Crystal; Symmetry; Theory; Volume [Å³ per atom]; measured
alpha-CsReO4; I41/amd; DFT (PBEsol); 21.2; -
Li2SiO3; Cmc2_1; SevenNet-0 (machine-learned potential); 10.2; volume 9.84 Å³/atom (diffraction)
Pd4Cu3Sn2; C2/m; DFT (r2SCAN); 15.0; -
LaCrCl3F3; Fmm2; MACE-MPA-0 (machine-learned potential); 25.6; -
wurtzite MgSe; P63mc; MS1; 26.6; -
PtAg2Cu3; R3m; DFT (PBEsol); 13.9; -
Ti3Mo3Al2; R32; SevenNet-0 (machine-learned potential); 15.8; -
Sc4OsCl4; C2/c; DFT (r2SCAN); 22.0; -
Y3SnGe3; Cmcm; PET-MAD-S 1.6 (machine-learned potential); 23.3; -
TiHfZr7; P-6m2; OFR2; 21.7; -
chalcopyrite CuAlSe2; I-42d; CAM-B3LYP; 22.2; volume 21.54 Å³/atom (diffraction)
Cd5OS4; I-4m2; SevenNet-0 (machine-learned potential); 24.2; -
LaZnSi; F222; DFT (r2SCAN); 22.4; -
RhPt2Zn; I4/mmm; DFT (PBEsol); 14.2; -
MgCd2Zn3S6; P31m; hybrid DFT (HSE06); 22.2; -
Ru2NiCu; P4/mmm; SevenNet-l3i5 (machine-learned potential); 12.9; -